Calculated properties

| formula | symmetry | system | measured | theory | remark | ionization energy [eV] |
|---|---|---|---|---|---|---|
| MgZnO2 | R-3m | (10-10) surface, 5.2 Å film | - | LDA | - | 4.4 |
| GeSb2Se2Te2 | R3m | sheet, 1 monolayer | - | PW91 | doubtful | 5.8 |
| TaNO | C2/m | (001) surface, 6.4 Å film | - | r²SCAN | - | 6.2 |
| ordered In0.5Al0.5BSb2 (010) | Cm | d_slab = 4.0 Å | - | r²SCAN | - | 5.3 |
| ordered ZnS0.5Se0.5 (11-20) | P3m1 | d_slab = 5.8 Å | - | GGA-PBEsol | - | 6.1 |
| ordered In0.5Ga0.5S | R3m | sheet, 1 monolayer | - | PBE+D4 | doubtful | 6.5 |
| HfO2 (100) | P42/nmc | d_slab = 8.9 Å | - | GGA-PBE | - | 5.1 |
| B2NP | P3m1 | (11-20) surface, 8.7 Å film | - | GGA-PBE | - | 4.7 |
| ordered AlTe0.5Se0.5 | - | sheet | - | HSE | doubtful | 6.0 |
| Ta2O5 | Cmmm | (010) surface, 19.5 Å film | - | GGA-PBEsol | - | 5.6 |
| InGaNAs | P3m1 | (11-20) surface, 5.6 Å film | - | GGA-PBEsol | - | 5.1 |
| SnPtS2Se2 | Pm | sheet, 2 layers thick | - | HSE | doubtful | 6.5 |
| delta-RbPbI3 (010) | - | d_slab = 7.1 Å | - | GGA-PBEsol | - | 6.2 |
| InGa2P3 (110) | Cmc21 | d_slab = 3.9 Å | - | WC | - | 5.7 |
| YNbO4 | P21 | (100) surface, 5.2 Å film | - | PBE0@PBE | - | 8.4 |
| 3R-MoS2 | - | sheet, 1 monolayer | MoS2 (2H monolayer, P63/mmc): ionisation energy 6.02 eV (monolayer, UPS) | r2SCAN+rVV10 | - | 6.1 |